{"formula": "Hf4S4Te3Se", "case": "sheet", "xc": "hybrid DFT (HSE06)", "calculated band gap Eg [eV]": 0.39}
{"formula": "In-Al compound InAl5", "sg": "No. 12", "case": "neutral vacancy on the In sublattice, 36-atom cell", "xc": "DFT (PBE)", "avg. 1NN radial relaxation around the defect (+ outward, − inward) [Å]": -0.143, "max. displacement of host atoms [Å]": 0.176}
{"formula": "KZnF3 fluoroperovskite", "case": "Zn-site Ag, 1 in 8", "xc": "DFT (r2SCAN)", "net μ_spin per cell [Bohr magnetons]": 1, "largest local magnetic moment (spin contribution) [Bohr magnetons]": 0.499}
{"formula": "Cd2ZnSe3", "sg": "P3m1", "case": "Li substituting for Zn (site 2 of 2), 1 in 6", "xc": "AM05", "calculated max. energy gap near EF [eV]": 0.829, "calculated energy of the lowest unoccupied state relative to the highest occupied state [eV]": 0.000, "experiment": "undoped Cd2ZnSe3 (alloy, P63mc): band gap 1.99 eV (295 K, photoluminescence)"}
{"formula": "γ-GaSe", "case": "neutral Se self-interstitial, 28-atom cell, Se-rich", "xc": "DFT (LDA)", "remark": "doubtful: it includes the strain energy of another functional's geometry", "ΔEf [eV]": 0.86}
{"formula": "HfSeTe", "sg": "No. 164", "case": "2D form, 1 layer", "xc": "DFT (PBE)", "remark": "doubtful", "WF [eV]": 4.78}
{"formula": "ZrAsBr", "sg": "No. 156", "case": "2D form, 2 layers", "xc": "PW91", "remark": "doubtful", "harmonic mean of the directional hole effective masses [m_e]": 0.885}
{"formula": "TiCoSi (titanium cobalt silicide)", "sg": "No. 62", "case": "(001) surface plane, 6.9 Å film", "xc": "DFT (PBE)", "mean density of states in a window of roughly ±0.2 eV centred on EF [states/eV per atom]": 1.161}